Computed values

According to PBEsol, a sheet of FeCl₂ (iron chloride) (on the lattice of FeBr2) has a calculated band gap of 0.00 eV.
According to HSE06@PBE, Y3AlO6 (space group R3) (+0.8% biaxial strain in the (0001) plane) has a calculated band gap of 6.29 eV.
According to PBE, Ta₂IrCo₅ intermetallic (space group Amm2) has a calculated band gap of 0.00 eV.
Experiment gives CdSe (P63mc) a band gap of 1.74 eV (hexagonal). According to PBE, wurtzite CdSe has a calculated band gap of 0.53 eV.
At the r2SCAN level, AlV₆SiC₄ (space group P6̄m2) shows a calculated band gap of 0.00 eV.
At the PBE level, Ag₃Cu₃Sn₂ intermetallic (space group Pm) (+2% uniaxial strain along [001]) shows a calculated band gap of 0.00 eV.
At the rev-vdW-DF2 level, InPbTe (indium lead telluride) (space group R3̄m) shows a calculated band gap of 0.00 eV.
At the HSE06@PBE level, GaAl₂Sb₃ (gallium aluminum antimonide) (space group P3m1) shows a calculated band gap of 1.13 eV.
At the r2SCAN+D4 level, LiCaGa intermetallic (space group P6̄m2) shows a calculated band gap of 0.00 eV.
According to optB86b-vdW, ordered In₀.₅Al₀.₅ (space group Cmmm) has a calculated band gap of 0.00 eV.
According to HSE06, Nb₄AlN₅ (niobium aluminum nitride) (space group C2/m) has a calculated band gap of 0.00 eV.
At the PBE+D3(BJ) level, SnSiC2 (space group P63mc) (-2.4% biaxial strain in the (0001) plane) shows a calculated band gap of 0.84 eV.
At the PBE level, TaMnRuAl intermetallic (space group F4̄3m) shows a calculated band gap of 0.00 eV.
At the PBE level, PtPd2NiSi2 (space group P-4m2) (-0.75% biaxial strain in the (100) plane) shows a calculated band gap of 0.00 eV.
At the LDA (VWN) level, MoSeTe (space group P6₃mc) shows a calculated band gap of 0.63 eV.
In the lab, CaB6 (Pm-3m) shows a band gap of 1.15 eV (cubic hexaboride, single crystal, ARPES combined with RIXS and x-ray absorption). At the AM05 level, CaB₆ (calcium boride) (space group Pm3̄m) shows a calculated band gap of 0.00 eV.